## ordered Zr2AuZn0.75Hg0.25 (space group Immm)
PBEsol results
formation energy from the elements: -0.41 eV/atom

## Mn2YC2 (space group I4/mmm), spins alternating (110) planes
PBEsol results
volumetric mass density: 6.541 g cm⁻³
average distance from each atom to its closest neighbor: 2.119 Å

## Co3Pt2Fe3 (space group P-4m2)
PBEsol results
average DOS within approximately ±0.2 eV of the Fermi level: 1.062 states/eV per atom
spin polarization near the Fermi level: -42.66 %
highest spin moment of any atom: 2.675 μ_B

## AlIn2As2Sb (space group P-3m1)
PBEsol results
atomic volume: 22.6 A^3/atom

## SnAuSb (space group P3m1)
r2SCAN results
atomic volume: 24.9 A^3/atom

## Pb3Ca2O8 (space group C2/m)
WC results
calculated minimum vertical band gap: 1.508 eV

## C2H6Cd (space group P21/c)
rVV10 results
remark: doubtful
direction-averaged hole mass mh (harmonic mean): 1.432 m_e

## AgAu7CuSn2 (space group Cm), -0.75% uniaxial strain along [100]
HSEsol results
calculated E_gap: 0.00 eV

## β-AlPt
WC results
average DOS within approximately ±0.2 eV of the Fermi level: 0.336 states/eV per atom
mean Fermi speed: 9.424 10⁵ m/s

## In2AuNi2 (space group P3m1)
MACE-MPA-0 (machine-learned potential) results
bulk modulus B0: 102 GPa

## Ni2CoIr3La18 (space group P-1)
SOGGA results
average DOS within approximately ±0.4 eV of the Fermi level: 1.278 states/eV per atom

## AuPd3Fe2 (space group P4/mmm), spins alternating (110) planes
r2SCAN results
calculated E_gap: 0.00 eV

## Cd4Rh2Mn (space group P4/mmm)
PBEsol results
bulk modulus B0: 112 GPa

## InTlHf2Sc4 (space group P4/mmm), -0.75% biaxial strain in the (001) plane
HSE12s results
average DOS within approximately ±0.4 eV of the Fermi level: 0.813 states/eV per atom
energy relative to the unstrained structure: 0.623 meV atom⁻¹
avg. in-plane stress (+ = tension): -0.453 GPa

## InCa2 (space group P-62m), on the lattice of Sr2In
HSE12 results
average DOS within approximately ±0.2 eV of the Fermi level: 0.427 states/eV per atom
isotropic shear modulus μ (Hill approximation): 12.11 GPa
Young's modulus (Voigt–Reuss–Hill average): 26.97 GPa
elastic stiffness coefficient c11: 29.01 GPa
elastic stiffness coefficient c12: 5.97 GPa
elastic stiffness coefficient c13: 4.65 GPa

## MoW2NbS8 (space group P3m1)
r²SCAN+rVV10 results
average DOS within approximately ±0.4 eV of the Fermi level: 0.196 states/eV per atom
isotropic shear modulus μ (Hill approximation): 37.74 GPa
Young's modulus (Voigt–Reuss–Hill average): 93.16 GPa
elastic stiffness coefficient c11: 230.0 GPa
elastic stiffness coefficient c12: 63.56 GPa
elastic stiffness coefficient c13: 9.69 GPa

## FePtGa2 (space group P4/mmm), on the lattice of FeNiGa2
PBEsol results
average DOS within approximately ±0.2 eV of the Fermi level: 0.387 states/eV per atom
mean Fermi speed: 3.539 10⁵ m/s
highest spin moment of any atom: 0.000 μ_B

## NiMo4Ti5 (space group P4/mmm)
r²SCAN+rVV10 results
average DOS within approximately ±0.2 eV of the Fermi level: 1.240 states/eV per atom

## gupeiite (triiron silicide), no spin
r2SCAN results
average DOS within approximately ±0.4 eV of the Fermi level: 2.139 states/eV per atom

## Sr2NiAuAl4 (space group Amm2)
MACE-MPA-0 (machine-learned potential) results
remark: without LO-TO splitting
ω_max(Γ): 326 cm⁻¹

## UAsSe (space group P4/nmm)
r2SCAN results
atomic volume: 23.1 A^3/atom
measured: volume = 22.11 Å³/atom (diffraction)

## C2F6Se (space group P21/m), at 3 GPa
PET-OMat-S+D3(BJ) (machine-learned potential) results
atomic volume: 12.8 A^3/atom

## In4GaAsSb4 (space group Imm2), +1.6% biaxial strain in the (001) plane
r2SCAN results
remark: doubtful
energy relative to the unstrained structure: 3.252 meV atom⁻¹

## ZrLaN2 (space group R-3m)
PET-MAD-S 1.6 (machine-learned potential) results
elastic stiffness coefficient c44: 121.3 GPa
Voigt-Reuss-Hill Poisson ratio ν_VRH: 0.227
longitudinal wave velocity of the polycrystalline aggregate: 6.524 km s⁻¹
transverse elastic wave velocity in the polycrystal: 3.879 km s⁻¹
elastic Debye temperature θD: 522.9 K